Formula  Space group  System  Theory  Result  expt.
wurtzite gallium monophosphide  -  -  PET-OMAD-S (machine-learned potential)  volume 20.1 Å3/atom  GaP (F-43m): volume = 20.24 Å³/atom (diffraction)
In₃P₂Sb  Imm2, no. 44  +2.25% shear deformation between [010] and [100]  PET-OMat-S (machine-learned potential)  total energy per atom referenced to zero strain 0.846 meV atom⁻¹; stress in shear 0.393 GPa  -